First-principles data

According to PBEsol, CsMn2P2 in No. 139 (biaxially strained by -0.8% in the (001) plane) has a volume of 20.2 Å³/atom. Experimentally, unstrained CsMn2P2 (I4/mmm) has a volume of 23.87 Å³/atom (diffraction).

According to r2SCAN, B2NSb in No. 156 has a volume of 12.1 Å³/atom.